Q: What does DFT (r2SCAN) give for rhombohedral Na₈Sn₃ [#166]?
A: The calculated band gap is 0.0 eV.

Q: What does hybrid DFT (HSE06) give for orthorhombic Ba₂S₃Zn [#62]?
A: The calculated band gap is 2.9 eV.
In the lab, it shows a band gap of 3.18 eV (powder, optical absorption spectrum).

Task: estimate the hybrid DFT (HSE06) result for orthorhombic Se₄SnSrZn [#40].
Answer: calculated band gap 2.7 eV
In the lab, Se4SnSrZn (orthorhombic) shows a band gap of 2.14 eV.

Task: estimate the hybrid DFT (HSE06) result for monoclinic CaGe₄O₉ [#5].
Answer: calculated band gap 5.1 eV